Simulation summary

Task: estimate the SevenNet-0 (machine-learned potential) result for Ca3Al2GaSi2TaO14 (C2, #5).
Answer: cell volume per atom 12.5 Å³ per atom

Q: What does HSE06 hybrid DFT give for Y2CuZnAs2O2 (P-4m2, #115)?
A: The cell volume per atom is 16.9 Å³ per atom.

Q: What does r2SCAN meta-GGA give for MgCdSSe (Pmm2) (at 1.5 GPa)?
A: The cell volume per atom is 25.0 Å³ per atom.

Q: What does DFT (PBEsol) give for InAlN2 (Pmn21, #31) (+0.8% uniaxial deformation along [010])?
A: The cell volume per atom is 12.7 Å³ per atom.

Q: What does r2SCAN meta-GGA give for YScAg2 (P4/mmm, #123)?
A: The cell volume per atom is 21.8 Å³ per atom.

Q: What does DFT (PBEsol) give for YLuH4 (P4/mmm, #123) ((1+1) SL)?
A: The cell volume per atom is 10.8 Å³ per atom.

When SnO2 (P42/mnm) is measured, the volume is 11.97 Å³/atom (diffraction).
Task: estimate the HSE06 hybrid DFT result for SnO2 (C2/m).
Answer: cell volume per atom 12.7 Å³ per atom

Task: estimate the r2SCAN+rVV10 result for Sn3SiO8 (Immm, #71).
Answer: cell volume per atom 10.9 Å³ per atom